Relaxed structures from a DFT study of interstitial Ta in PbZrO3 (Pbam)

They can include metastable forms and reference structures, such as a clean host or a free molecule. Learned potentials proposed many of the starting structures, and made any amorphous part.

A periodic cell (O48Pb16TaZr16, charge +5), relaxed in HSE06 with forces of up to 0.12 eV/Å left:
81
Lattice="-5.9157 0 8.2202 5.9157 0 8.2202 0 11.8259 0" pbc="T T T"
O 0.182 3.034 1.675
O -0.274 9.248 1.985
Zr -1.445 7.475 2.057
Zr 1.494 10.414 2.109
O 0.245 0.489 2.318
O 0.018 6.096 2.284
Ta 1.531 2.013 2.531
O 1.615 3.629 3.749
O -1.488 1.799 4.125
Pb -1.784 4.363 4.095
O -1.642 7.795 4.121
Pb 1.871 7.458 4.173
Pb -1.181 10.159 4.212
O 1.282 10.24 4.168
Pb 1.291 1.13 5.048
O 2.906 5.836 5.646
O -2.974 5.937 5.769
O -0.053 5.784 5.987
O -3.112 0.101 6.147
Zr -1.422 7.296 6.149
Zr -4.398 10.3 6.135
O -0.106 11.736 6.07
O 2.825 0.038 6.191
Zr 4.38 1.446 6.17
Zr -1.633 1.466 6.167
Zr 1.443 4.428 6.188
O 0.28 2.703 6.343
O 3.151 3.094 6.253
O 2.788 8.634 6.317
O -0.183 8.949 6.312
Zr 1.513 10.14 6.266
O -2.756 3.151 6.405
O -3.077 8.793 6.403
Pb -4.719 1.282 7.767
Pb -1.734 4.38 8.126
O -1.224 1.235 8.22
O 4.657 1.274 8.217
Pb 4.176 4.282 8.222
O 1.761 4.726 8.155
O -4.118 4.908 8.168
O -1.765 7.125 8.226
O 4.172 7.119 8.217
Pb -4.077 7.674 8.199
Pb -1.173 10.308 8.208
Pb 4.724 10.338 8.159
O 1.203 10.497 8.249
Pb 1.789 7.357 8.343
O -4.738 10.589 8.259
Pb 1.193 1.443 8.393
O -2.943 2.949 9.891
O 3.137 3.12 10.017
O 0.144 2.906 10.052
Zr -4.475 4.847 10.144
O 2.743 8.707 10.101
O -3.107 8.923 10.114
O -0.214 9.047 10.175
Zr -1.348 1.456 10.26
Zr 4.283 1.452 10.296
Zr 1.45 4.483 10.281
Zr -1.37 7.38 10.268
Zr 1.558 10.342 10.293
O 3.011 11.774 10.325
O 0.034 0.021 10.425
O 0.079 5.993 10.389
O -3.165 0.393 10.503
O 2.967 5.968 10.571
O -2.927 5.972 10.689
Pb -1.136 10.122 12.249
O -1.289 1.743 12.328
O 1.661 4.094 12.302
Pb 1.81 7.341 12.262
O -1.613 7.771 12.332
O 1.275 10.099 12.341
Pb 1.155 1.57 12.42
Pb -1.678 4.423 12.468
O -0.102 5.802 14.133
O 0.021 0.044 14.284
Zr 1.435 4.5 14.362
Zr -1.393 7.345 14.401
O 0.215 2.814 14.471
O -0.172 8.966 14.563

A periodic cell (O48Pb16TaZr16, charge +4, net moment 1 μB), relaxed in HSE06 with forces of up to 0.11 eV/Å left:
81
Lattice="-5.9157 0 8.2202 5.9157 0 8.2202 0 11.8259 0" pbc="T T T"
O 0.141 2.891 1.943
O -0.28 9.106 1.925
Ta 1.425 1.489 2.045
Zr 1.46 4.658 2.097
Zr -1.439 7.387 2.051
O 0.066 6.031 2.175
O 0.089 0.145 2.275
O -1.587 1.749 4.089
O 1.692 4.226 4.133
Pb -1.806 4.399 4.06
O -1.626 7.731 4.12
O 1.282 10.012 4.103
Pb -1.125 10.214 4.187
Pb 1.842 7.47 4.259
Pb 1.525 1.614 4.906
O 0.075 0.068 5.888
O 3.087 5.848 5.887
O -2.737 5.703 5.978
O 2.98 11.791 6.044
Zr -1.498 1.449 6.094
O 0.143 6.088 6.082
Zr -1.42 7.389 6.149
Zr 4.428 1.461 6.206
Zr 1.419 4.559 6.18
Zr -4.371 10.248 6.151
Zr 1.539 10.321 6.182
O -2.944 11.772 6.156
O 0.117 2.916 6.287
O 3.049 3.013 6.349
O -3.182 8.637 6.326
O 2.708 8.664 6.274
O -0.271 9.107 6.306
O -2.914 2.929 6.45
Pb -4.457 1.393 7.425
Pb -1.821 4.514 8.02
O -1.162 1.185 8.226
O 4.609 1.203 8.232
Pb 4.118 4.345 8.208
O -4.137 4.769 8.239
O 1.78 4.797 8.224
O -1.763 7.103 8.218
O 4.153 7.186 8.225
Pb -4.147 7.393 8.161
Pb 1.748 7.402 8.235
Pb -1.207 10.321 8.203
Pb 4.731 10.363 8.176
O -4.728 10.461 8.211
O 1.18 10.605 8.214
Pb 1.194 1.448 8.297
O 3.079 3.086 10.001
O -3.056 2.796 10.134
O 0.164 2.854 10.134
O -3.155 8.659 10.112
O -0.236 9.04 10.096
O 2.697 8.66 10.166
O -3.116 0.093 10.307
Zr -1.353 1.469 10.288
Zr 4.197 1.452 10.269
Zr 1.431 4.501 10.28
Zr -1.394 7.36 10.272
Zr -4.424 10.141 10.253
Zr 1.499 10.3 10.266
O 2.851 0.007 10.365
O 0.142 6.041 10.416
O 0.008 0.005 10.569
O -2.796 5.778 10.562
O 3.046 5.864 10.598
Pb 1.202 1.5 12.227
Pb 1.787 7.443 12.191
O -1.368 1.741 12.333
O 1.703 4.141 12.329
O -1.608 7.713 12.335
O 1.272 9.997 12.332
Pb -1.803 4.459 12.428
Pb -1.146 10.186 12.368
O 0.134 0.107 14.169
O 0.126 6.034 14.281
Zr 1.42 4.504 14.355
Zr -1.387 7.377 14.41
O 0.109 2.926 14.532
O -0.28 9.113 14.504

A periodic cell (O48Pb16TaZr16, charge +3), relaxed in HSE06:
81
Lattice="-5.9157 0 8.2202 5.9157 0 8.2202 0 11.8259 0" pbc="T T T"
O 0.109 2.887 1.946
Zr -1.428 7.391 2.048
O -0.239 9.067 1.977
Zr 1.474 4.647 2.102
O 0.052 0.134 2.207
Ta 1.378 1.497 2.199
O 0.046 5.995 2.215
O -1.656 1.741 4.071
O 1.726 4.177 4.144
Pb -1.812 4.398 4.052
O -1.644 7.725 4.126
O 1.326 10.061 4.101
Pb -1.096 10.209 4.189
Pb 1.833 7.434 4.273
Pb 1.629 1.591 4.974
O 3.033 5.939 5.808
O 0.097 0.067 5.871
O -2.756 5.701 5.975
Zr -1.485 1.453 6.062
O 0.151 6.075 6.065
Zr -1.419 7.371 6.147
Zr -4.364 10.267 6.143
O 3.248 11.474 6.127
O -2.936 11.774 6.145
Zr 4.373 1.475 6.196
O 0.1 2.947 6.246
Zr 1.448 4.549 6.193
Zr 1.574 10.301 6.179
O -3.183 8.641 6.333
O 2.676 8.615 6.282
O -0.26 9.083 6.298
O 3.278 3.276 6.424
O -2.91 2.925 6.456
Pb -4.465 1.383 7.492
Pb -1.823 4.479 8.007
Pb 4.68 10.431 8.131
O -1.172 1.195 8.208
O 4.561 1.219 8.208
Pb 4.188 4.361 8.25
O -4.15 4.751 8.241
O 1.777 4.833 8.228
O -1.764 7.087 8.208
O 4.16 7.199 8.225
Pb -4.12 7.409 8.17
Pb -1.2 10.298 8.192
O -4.726 10.457 8.195
O 1.185 10.641 8.198
Pb 1.172 1.402 8.281
Pb 1.734 7.387 8.259
O 3.048 3.085 9.984
O -0.202 9.008 10.004
O -3.093 2.785 10.116
O 0.105 2.888 10.123
O -3.127 8.698 10.051
O 2.699 8.665 10.176
Zr -4.427 10.151 10.231
O -3.148 0.111 10.316
Zr -1.385 1.474 10.263
Zr 4.164 1.452 10.258
Zr 1.413 4.493 10.273
Zr -1.396 7.372 10.283
Zr 1.471 10.298 10.276
O 2.843 11.816 10.318
O 0.134 6.046 10.411
O -0.007 0.021 10.531
O -2.833 5.816 10.562
O 3.025 5.881 10.616
Pb 1.799 7.446 12.176
Pb 1.155 1.499 12.275
O -1.385 1.723 12.329
O 1.691 4.138 12.327
O -1.607 7.75 12.326
O 1.286 10.018 12.326
Pb -1.782 4.45 12.492
Pb -1.206 10.254 12.474
O 0.136 0.127 14.154
O 0.069 5.983 14.281
Zr 1.413 4.483 14.355
Zr -1.397 7.385 14.408
O 0.143 2.876 14.493
O -0.302 9.136 14.475

A periodic cell (O48Pb16TaZr16, charge +2, net moment 1 μB), relaxed in HSE06 with forces of up to 0.19 eV/Å left:
81
Lattice="-5.9157 0 8.2202 5.9157 0 8.2202 0 11.8259 0" pbc="T T T"
O 0.1 2.927 1.973
Zr -1.425 7.398 2.047
O -0.237 9.066 1.986
Zr 1.449 4.63 2.079
O 0.079 0.113 2.221
O 0.045 6.008 2.229
Ta 1.419 1.493 2.278
Pb -1.789 4.399 4.047
O -1.728 1.736 4.086
O 1.723 4.159 4.149
O -1.656 7.721 4.124
O 1.336 10.072 4.099
Pb 1.828 7.401 4.248
Pb -1.078 10.235 4.162
Pb 1.574 1.597 4.981
O 3.022 5.954 5.785
O 0.037 0.027 5.897
O -2.753 5.692 5.957
O 0.17 6.09 6.039
Zr -1.52 1.451 6.081
Zr -1.414 7.366 6.149
Zr -4.365 10.273 6.145
O 3.269 11.449 6.118
Zr 4.33 1.473 6.179
Zr 1.431 4.532 6.195
Zr 1.573 10.295 6.168
O -2.959 11.782 6.182
O -0.046 3.069 6.338
O -3.178 8.646 6.335
O 2.683 8.62 6.296
O -0.24 9.061 6.301
O 3.312 3.318 6.409
O -2.955 2.908 6.501
Pb -4.557 1.386 7.567
Pb -1.798 4.391 8.004
Pb 4.664 10.444 8.136
O -1.163 1.195 8.21
O 4.577 1.229 8.194
O -4.187 4.764 8.234
O 1.784 4.832 8.223
O -1.752 7.099 8.204
O 4.168 7.191 8.22
Pb -4.102 7.403 8.178
Pb 1.73 7.393 8.246
Pb -1.186 10.314 8.177
O -4.747 10.438 8.188
O 1.206 10.634 8.193
Pb 1.183 1.413 8.283
Pb 4.199 4.359 8.256
O 3.039 3.058 9.965
O -3.117 8.697 10.034
O -0.186 9.007 10.009
O -3.07 2.804 10.083
O 0.08 2.917 10.09
O -3.099 0.059 10.249
O 2.699 8.653 10.167
Zr -4.406 10.168 10.219
Zr -1.386 1.458 10.267
Zr 4.21 1.462 10.268
Zr 1.414 4.483 10.27
Zr -1.391 7.371 10.274
Zr 1.494 10.317 10.273
O 2.943 11.761 10.281
O 0.136 6.041 10.408
O 0.046 0.041 10.501
O -2.865 5.845 10.583
O 3.03 5.871 10.62
Pb 1.809 7.447 12.169
Pb 1.156 1.519 12.323
O -1.319 1.721 12.332
O 1.688 4.122 12.323
O -1.603 7.767 12.317
O 1.306 10.037 12.322
Pb -1.796 4.454 12.488
Pb -1.206 10.238 12.468
O 0.131 0.132 14.175
O 0.057 5.976 14.266
Zr 1.413 4.484 14.361
Zr -1.401 7.385 14.398
O 0.139 2.875 14.493
O -0.302 9.132 14.454

A periodic cell (O48Pb16TaZr16, charge +1), relaxed in HSE06 with forces of up to 0.17 eV/Å left:
81
Lattice="-5.9157 0 8.2202 5.9157 0 8.2202 0 11.8259 0" pbc="T T T"
O 0.146 2.831 2.039
Zr 1.432 4.662 2.047
Zr -1.427 7.395 2.022
O -0.134 8.985 1.999
O -0.058 5.923 2.185
O 0.107 0.164 2.303
Ta 1.454 1.507 2.541
O -1.765 1.813 4.086
O 1.631 4.337 4.107
Pb -1.731 4.365 4.124
O -1.676 7.689 4.11
O 1.386 10.071 4.086
Pb -1.072 10.234 4.21
Pb 1.77 7.344 4.333
Pb 1.441 1.5 5.309
O 3.028 5.903 5.842
O -0.135 11.668 5.898
O -2.832 5.757 5.957
O 0.241 6.199 5.979
Zr 4.348 1.345 6.127
Zr -1.477 1.563 6.099
Zr 1.294 4.452 6.134
Zr -1.398 7.368 6.135
Zr 1.65 10.365 6.114
O 3.189 3.192 6.231
Zr -4.315 10.334 6.152
O 3.588 11.179 6.16
O -2.918 11.823 6.235
O -0.603 3.618 6.264
O 2.677 8.595 6.277
O -0.173 9.028 6.286
O -3.08 8.734 6.395
O -3.104 2.837 6.476
Pb -4.559 1.44 7.646
Pb -1.116 10.371 8.036
Pb 4.104 4.294 8.105
Pb -1.791 4.405 8.074
Pb 4.667 10.356 8.106
O 1.315 10.669 8.148
O 4.488 1.257 8.185
O -1.139 1.359 8.173
O -4.286 4.683 8.214
O 1.696 4.696 8.162
O -1.697 7.048 8.181
O 4.202 7.206 8.194
Pb -4.038 7.44 8.163
Pb 1.747 7.401 8.198
O -4.721 10.475 8.205
Pb 1.344 1.35 8.427
O 3.064 3.079 9.947
O -3.029 8.775 9.941
O -0.101 8.957 9.976
O 2.768 8.706 10.113
Zr -1.333 1.463 10.247
O 0.079 2.931 10.173
Zr -4.384 10.16 10.213
O -3.127 0.138 10.328
Zr 4.233 1.471 10.265
O -3.083 2.793 10.272
Zr 1.421 4.489 10.265
Zr -1.378 7.377 10.26
Zr 1.516 10.292 10.274
O 2.935 11.8 10.313
O 0.046 0.016 10.367
O 0.087 5.995 10.411
O -2.934 5.923 10.479
O 2.925 5.959 10.538
Pb 1.831 7.372 12.155
O -1.275 1.607 12.316
O 1.686 4.109 12.314
O -1.591 7.756 12.303
O 1.358 10.098 12.324
Pb 1.226 1.581 12.384
Pb -1.849 4.399 12.527
Pb -1.167 10.172 12.451
O 0.237 0.182 14.236
O 0.021 5.941 14.201
Zr 1.39 4.458 14.362
Zr -1.392 7.369 14.378
O -0.226 9.093 14.448
O 0.05 2.882 14.484

A periodic cell (O48Pb16TaZr16, net moment 1 μB), relaxed in HSE06 with forces of up to 0.37 eV/Å left:
81
Lattice="-5.9157 0 8.2202 5.9157 0 8.2202 0 11.8259 0" pbc="T T T"
O 0.086 0.116 1.915
O 0.141 2.824 1.862
O -0.1 8.909 1.893
Zr 1.435 4.617 2.124
O -0.118 5.847 2.063
Zr -1.459 7.376 2.1
O -1.464 1.612 4.147
O 1.267 4.294 4.11
O -1.605 7.675 4.125
O 1.427 10.092 4.118
Pb 1.93 7.367 4.17
Pb -1.629 4.295 4.308
Pb -1.125 10.233 4.321
Pb 1.395 1.572 4.623
O -2.994 5.872 5.748
O 0.144 0.04 5.904
O 2.841 2.878 5.899
O 2.956 5.853 5.877
O 2.958 0.06 5.99
O -2.387 11.189 6.005
Zr -1.541 1.327 6.178
O -2.582 3.276 6.249
Zr 1.427 4.472 6.172
O -0.163 5.762 6.212
Zr -1.435 7.362 6.173
Zr -4.256 10.366 6.188
Zr 1.61 10.373 6.195
Zr 4.458 1.555 6.255
O 0.149 2.748 6.296
O -3.23 8.557 6.268
O -0.203 9.005 6.26
O 2.823 8.741 6.39
Pb -4.383 1.51 6.99
Pb -1.737 4.484 8.118
Pb 4.876 10.322 8.102
O -1.149 1.121 8.219
Pb 1.265 1.606 8.173
O 4.178 1.634 8.239
O 1.783 4.401 8.222
O -4.146 4.781 8.211
O -1.811 7.064 8.213
O 4.185 7.079 8.223
Pb -4.19 7.502 8.214
O -4.573 10.202 8.203
O 1.217 10.556 8.22
Pb 1.826 7.506 8.338
Pb -1.156 10.361 8.265
Pb 4.275 4.308 8.406
Ta -4.468 1.482 9.661
O 0.135 2.797 10.022
O -0.037 8.823 10.042
O 2.847 8.779 9.988
O -3.052 2.815 10.119
O -3.03 8.758 10.132
O -3.143 0.136 10.229
Zr -1.348 1.434 10.294
Zr 4.234 1.424 10.316
Zr 1.442 4.491 10.297
O -0.071 5.823 10.315
Zr -1.381 7.35 10.285
Zr -4.396 10.16 10.308
Zr 1.519 10.298 10.299
O 3.06 3.065 10.403
O 2.899 11.794 10.365
O 2.847 5.962 10.522
O -0.159 11.639 10.482
O -3.052 5.983 10.586
Pb 1.344 1.662 12.187
O -1.152 1.729 12.342
O -1.656 7.65 12.346
O 1.312 4.047 12.367
O 1.298 10.148 12.371
Pb 1.73 7.316 12.543
Pb -1.108 10.328 12.543
Pb -1.547 4.325 12.618
O 0.159 6.105 14.177
Zr 1.379 4.441 14.435
Zr -1.399 7.364 14.433
O -0.201 11.604 14.366
O -0.609 3.596 14.544
O -0.171 8.961 14.52

A periodic cell (O48Pb16TaZr16, charge -1), relaxed in HSE06:
81
Lattice="-5.9157 0 8.2202 5.9157 0 8.2202 0 11.8259 0" pbc="T T T"
O 0.137 2.833 1.815
O 0.105 0.149 1.908
O -0.101 8.899 1.919
O -0.097 5.857 2.036
Zr 1.452 4.619 2.118
Zr -1.453 7.376 2.112
Zr 1.496 10.17 2.091
O -1.491 1.622 4.144
O 1.232 4.307 4.107
O -1.589 7.632 4.129
O 1.443 10.119 4.116
Pb 1.944 7.367 4.151
Pb -1.579 4.392 4.294
Pb -1.177 10.315 4.384
Pb 1.435 1.54 4.637
O -3.003 5.92 5.759
O 0.079 0.006 5.873
O 2.901 2.922 5.886
O 2.957 5.858 5.871
O 2.843 0.126 6.029
O -2.466 11.265 6.016
Zr -1.546 1.408 6.191
O -2.405 3.417 6.202
Zr -4.452 4.391 6.247
Zr 1.447 4.464 6.169
O -0.161 5.761 6.215
Zr -1.437 7.38 6.173
Zr -4.352 10.405 6.197
Zr 1.581 10.354 6.195
Zr 4.494 1.487 6.263
O 0.228 2.711 6.313
O -3.198 8.61 6.256
O -0.202 9.02 6.255
O 2.86 8.782 6.395
Pb -4.404 1.482 6.997
Pb -1.683 4.523 8.138
Pb 4.806 10.239 8.073
O -1.125 1.124 8.219
Pb 1.296 1.578 8.197
O 4.129 1.629 8.238
O 1.772 4.424 8.219
O -4.094 4.809 8.225
O -1.795 7.07 8.214
O 4.179 7.104 8.228
Pb -4.209 7.559 8.175
O -4.597 10.146 8.215
Pb -1.191 10.431 8.248
O 1.205 10.582 8.222
Pb 4.29 4.238 8.387
Pb 1.84 7.458 8.373
Ta -4.463 1.488 9.586
O 0.109 2.825 10.037
O 2.834 8.78 10.003
O -3.079 2.795 10.128
O -3.043 8.76 10.149
O -0.048 8.833 10.054
O -3.14 0.133 10.178
Zr -1.346 1.448 10.299
Zr 4.234 1.423 10.322
Zr 1.452 4.479 10.308
O -0.051 5.841 10.303
Zr -1.38 7.351 10.277
Zr 1.504 10.299 10.3
O 3.071 3.072 10.351
O 2.907 11.782 10.374
O 2.837 5.978 10.505
O -0.176 11.639 10.461
O -3.033 5.976 10.619
Pb 1.369 1.643 12.233
O -1.172 1.679 12.349
O 1.366 4.044 12.375
O -1.638 7.653 12.351
O 1.253 10.158 12.368
Pb -1.173 10.296 12.433
Pb 1.72 7.325 12.58
Pb -1.493 4.302 12.679
O 0.129 6.021 14.178
O -0.436 11.401 14.311
Zr -1.387 7.327 14.434
O -0.527 3.506 14.556
O -0.106 8.854 14.58

A periodic cell (O48Pb16TaZr16, charge -2, net moment 1 μB), relaxed in HSE06:
81
Lattice="-5.9157 0 8.2202 5.9157 0 8.2202 0 11.8259 0" pbc="T T T"
O 0.118 2.848 1.855
O -0.117 8.895 1.887
O 0.11 0.116 1.977
O -0.091 5.868 2.031
Zr 1.449 4.564 2.099
Zr -1.449 7.364 2.102
Zr 1.49 10.211 2.086
O -1.467 1.642 4.146
O 1.193 4.342 4.117
Pb 1.922 7.34 4.088
O -1.573 7.641 4.126
O 1.408 10.069 4.125
Pb -1.567 4.351 4.245
Pb -1.176 10.313 4.363
Pb 1.412 1.552 4.647
O -2.999 5.921 5.752
O 0.071 0.001 5.861
O 2.898 2.928 5.871
O 2.942 5.867 5.874
O 2.853 0.113 5.996
O -2.469 11.266 6
Zr -1.566 1.406 6.183
Zr 4.496 1.486 6.249
O -2.409 3.421 6.182
Zr -4.452 4.39 6.237
Zr 1.445 4.467 6.167
Zr -1.447 7.378 6.169
O -3.202 8.61 6.249
Zr -4.355 10.411 6.192
Zr 1.583 10.357 6.185
O 0.217 2.713 6.327
O -0.168 5.763 6.258
O -0.212 9.021 6.287
O 2.866 8.794 6.431
Pb -4.401 1.484 7.017
Pb -1.668 4.548 8.117
Pb 4.805 10.217 8.067
O -1.101 1.104 8.208
Pb 1.286 1.589 8.231
O 4.125 1.636 8.229
O 1.787 4.423 8.222
O -4.088 4.814 8.217
O -1.802 7.078 8.219
O 4.166 7.081 8.223
Pb -4.231 7.571 8.194
O -4.577 10.14 8.214
Pb -1.175 10.393 8.226
O 1.204 10.583 8.22
Pb 4.301 4.229 8.385
Pb 1.84 7.476 8.358
Ta -4.392 1.483 9.624
O 0.123 2.818 10.018
O 2.834 8.782 9.989
O -0.063 8.85 10.052
Zr -1.437 1.453 10.244
O -3.072 8.735 10.16
O -3.083 0.062 10.331
Zr 4.298 1.431 10.304
O -3.04 2.894 10.273
Zr 1.446 4.47 10.304
O -0.055 5.846 10.293
Zr -1.39 7.355 10.28
Zr 1.518 10.324 10.296
O 3.076 3.07 10.369
O 2.937 11.787 10.379
O 2.831 5.977 10.523
O -0.125 11.675 10.485
O -3.044 5.976 10.622
Pb 1.322 1.629 12.183
O -1.156 1.699 12.346
O 1.338 4.051 12.371
O -1.644 7.655 12.35
O 1.265 10.142 12.365
Pb -1.176 10.347 12.371
Pb -1.492 4.263 12.647
Pb 1.712 7.314 12.58
O 0.132 6.029 14.181
O -0.425 11.402 14.274
Zr -1.393 7.324 14.42
O -0.525 3.506 14.552
O -0.108 8.848 14.612

A periodic cell (O48Pb16TaZr16, charge -3, net moment 2 μB), relaxed in HSE06 with forces of up to 0.28 eV/Å left:
81
Lattice="-5.9157 0 8.2202 5.9157 0 8.2202 0 11.8259 0" pbc="T T T"
O -0.054 8.848 1.835
O -0.098 3.06 1.897
O -0.09 11.732 2.017
Zr -1.462 1.482 2.083
Zr 1.416 4.46 2.083
Zr -1.387 7.402 2.067
Zr 1.492 10.352 2.083
O -0.006 5.953 2.304
O -1.913 1.681 4.119
Pb 1.791 7.34 4.054
O -1.678 7.756 4.111
O 1.421 10.051 4.11
O 1.686 4.199 4.155
Pb -1.808 4.457 4.162
Pb -1.149 10.279 4.32
Pb 1.657 1.569 4.755
O -2.962 5.899 5.695
O 2.914 5.998 5.746
O 0.135 0.069 5.838
O -0.013 5.942 6.023
O -2.438 11.243 6.03
Zr -1.435 1.425 6.14
O 3.217 11.442 6.062
Zr 4.283 1.519 6.173
O 0.016 2.956 6.184
Zr 1.401 4.487 6.203
Zr -1.441 7.384 6.196
O -0.24 9.024 6.214
Zr -4.252 10.324 6.157
Zr 1.559 10.287 6.185
O -3.252 8.569 6.289
O 3.349 3.439 6.38
O 2.736 8.654 6.437
O -2.761 3.231 6.468
Pb -4.306 1.425 7.349
O -1.462 1.235 8.146
Pb 4.804 10.546 8.07
O 4.243 1.336 8.2
O -4.204 4.831 8.232
O 1.706 4.784 8.232
O -1.754 7.111 8.212
O 4.147 7.065 8.231
O -4.558 10.345 8.166
O 1.245 10.522 8.19
Pb -1.77 4.302 8.256
Pb 4.186 4.323 8.335
Pb 1.781 7.476 8.309
Pb -4.188 7.588 8.343
Pb -1.228 10.513 8.411
Pb 1.543 1.397 8.606
O 0.018 2.942 9.994
O 2.925 2.995 9.969
O -3.09 8.737 10.045
O -2.912 3.047 10.052
O 2.782 8.723 10.079
O -0.106 8.934 10.09
O 2.827 0.059 10.224
Ta -4.507 1.488 10.176
O -2.924 11.759 10.242
O -0.045 11.793 10.232
Zr -1.503 1.477 10.306
Zr 1.368 4.444 10.289
Zr -1.411 7.405 10.296
Zr 1.512 10.336 10.286
O 0.01 5.947 10.463
O -2.976 5.961 10.642
O 2.945 5.871 10.679
O -1.41 1.64 12.343
Pb 1.842 7.366 12.321
O -1.673 7.779 12.338
O 1.358 10.241 12.336
Pb 1.568 1.57 12.396
O 1.649 4.006 12.351
Pb -1.823 4.496 12.499
Pb -1.174 10.359 12.588
O -0.032 5.933 14.185
Zr 1.404 4.522 14.434
Zr -1.457 7.397 14.399
O -0.224 9.018 14.431
O -0.092 11.747 14.418
O 0.118 2.914 14.563

A periodic cell (O48Pb16TaZr16, charge +5), relaxed in HSE06 with forces of up to 0.12 eV/Å left:
81
Lattice="-5.9157 0 8.2202 5.9157 0 8.2202 0 11.8259 0" pbc="T T T"
Zr -1.305 1.582 2.046
O 0.324 2.74 1.97
Zr 1.264 4.535 2.136
O -0.031 8.762 2.156
O -0.179 11.616 2.178
O -0.258 5.719 2.313
Pb 1.607 7.672 3.873
Pb -1.063 10.36 3.982
O -1.72 1.655 4.053
O 1.646 4.212 4.143
O -1.845 7.261 4.084
O 1.412 10.085 4.094
Pb -1.56 4.781 4.356
Pb 1.774 1.615 4.5
O -0.015 11.705 5.762
O -0.131 5.861 5.938
Zr -1.447 1.264 5.974
O 2.893 0.081 6.14
Zr -1.437 7.521 6.119
O -3.033 0.074 6.224
Zr 1.452 4.497 6.168
O -3.037 5.87 6.155
Zr 4.384 7.43 6.192
O -3.146 8.747 6.186
O -0.111 8.972 6.223
Zr -4.364 10.434 6.163
Zr 1.585 10.366 6.163
O 0.08 2.789 6.366
O 2.956 2.918 6.382
O 2.835 8.751 6.425
O 2.848 5.871 6.648
O -2.38 2.906 6.896
O -0.903 1.118 8.221
O 4.463 1.198 8.217
Pb 2.051 1.378 8.218
Pb -4.131 1.86 8.219
Ta -0.711 3.025 8.218
O 0.835 4.302 8.218
O -4.453 4.527 8.217
Pb 4.313 4.754 8.221
Pb -2.257 5.263 8.22
O 4.761 7.18 8.218
O -1.614 7.428 8.219
Pb 1.595 7.466 8.219
Pb -4.571 7.814 8.223
O -4.725 10.183 8.218
Pb -1.102 10.286 8.211
O 1.2 10.514 8.217
Pb 4.699 10.599 8.24
O -2.384 2.907 9.546
O 2.846 5.874 9.787
O 2.96 2.923 10.049
O 2.839 8.756 10
O 0.079 2.792 10.072
O -3.029 0.07 10.21
Zr 4.383 7.43 10.245
O -0.111 8.974 10.209
O 2.89 0.083 10.291
Zr 1.452 4.497 10.27
O -3.039 5.873 10.281
Zr -1.436 7.523 10.318
O -3.147 8.748 10.253
Zr -4.361 10.434 10.275
Zr 1.581 10.365 10.275
Zr -1.447 1.264 10.462
O -0.131 5.863 10.498
O -0.008 11.713 10.688
Pb 1.766 1.605 11.942
Pb -1.56 4.78 12.077
O 1.647 4.21 12.293
O 1.421 10.08 12.342
O -1.721 1.659 12.383
O -1.847 7.259 12.351
Pb -1.066 10.358 12.462
Pb 1.603 7.671 12.573
O -0.259 5.719 14.121
O -0.172 11.621 14.243
Zr 1.263 4.535 14.299
O -0.03 8.762 14.271
Zr -1.301 1.576 14.39
O 0.326 2.739 14.465

A periodic cell (O48Pb16TaZr16, charge -3), relaxed in HSE06:
81
Lattice="-5.9157 0 8.2202 5.9157 0 8.2202 0 11.8259 0" pbc="T T T"
O -0.135 9.067 1.742
O -0.322 3.292 1.993
O 0.13 6.077 1.991
Zr -1.38 7.361 2.036
O 0.006 11.817 2.761
Pb -1.301 4.216 3.915
O -1.244 1.879 4.101
O 1.146 4.359 4.092
O -1.46 7.496 4.09
Pb 1.821 7.653 4.077
O 1.343 9.964 4.119
Pb 1.209 1.427 4.216
Pb -1.202 10.372 4.168
O -2.772 11.635 5.739
O 0.119 0.065 5.865
O 2.827 2.878 5.975
O -3.164 8.651 6.008
O 3.068 11.751 6.021
Zr 1.567 4.466 6.08
O 3.068 5.817 6.073
O -2.892 5.868 6.136
Zr -1.416 7.35 6.127
Zr -1.558 1.452 6.156
Zr 4.435 1.462 6.18
O -3.044 2.913 6.19
Zr -4.403 4.544 6.151
O 2.76 8.675 6.16
Zr -4.362 10.427 6.186
Zr 1.553 10.377 6.163
O -0.193 9.035 6.301
O -0.054 2.985 6.392
O 0.041 5.942 6.454
Pb -5.303 0.674 8.217
O -1.556 1.314 8.219
Pb 1.472 1.862 8.218
O 3.83 1.925 8.218
Ta -3.377 2.421 8.214
Pb 4.549 4.202 8.219
O -4.399 4.258 8.217
O 1.538 4.267 8.218
Pb -0.915 4.577 8.22
O 4.144 7.388 8.219
Pb -4.122 7.649 8.22
O -1.721 7.623 8.218
Pb 1.803 7.593 8.219
O -3.804 9.921 8.219
Pb -1.299 10.059 8.218
Pb 4.573 10.16 8.218
O 1.45 10.288 8.219
O -0.054 2.987 10.043
O 0.042 5.943 9.979
O -0.193 9.033 10.135
O -3.045 2.912 10.237
Zr -1.558 1.452 10.281
Zr 4.434 1.46 10.255
Zr -4.403 4.546 10.284
O -2.892 5.868 10.295
Zr -1.415 7.351 10.31
O 2.762 8.677 10.277
Zr -4.363 10.428 10.251
Zr 1.552 10.376 10.275
Zr 1.568 4.467 10.356
O 3.068 5.819 10.366
O -3.16 8.653 10.429
O 3.065 11.753 10.417
O 2.829 2.881 10.461
O 0.117 0.066 10.571
O -2.775 11.64 10.699
Pb 1.208 1.426 12.22
O -1.245 1.883 12.335
O 1.143 4.366 12.342
O -1.461 7.491 12.347
O 1.34 9.964 12.318
Pb -1.204 10.372 12.272
Pb 1.821 7.65 12.361
Pb -1.3 4.224 12.524
O 0.006 11.819 13.672
O -0.322 3.294 14.442
O 0.131 6.079 14.448
Zr -1.379 7.361 14.402
O -0.138 9.07 14.693
